Compound  Symmetry  Functional  Remark  Result  measured
B2 RuAl  Pm-3m  OFR2  -  isotropic shear modulus 113 GPa; isotropic Young's modulus 289 GPa; isotropic Poisson's ratio 0.283; elastic constant C11 339 GPa; elastic constant C12 163 GPa; elastic constant C13 163 GPa  shear modulus 106 GPa (polycrystal, experimental column of Table 8), Young's modulus 271 GPa (polycrystal, experimental column of Table 8), Poisson's ratio 0.28 (polycrystal, experimental column of Table 8)
Na2CdGe2S6  No. 9  BLYP  it relaxed far from the starting structure  lattice constant a 7.799 Å; lattice constant b 13.160 Å; lattice constant c 12.258 Å; cell angle β 100.99 degrees  -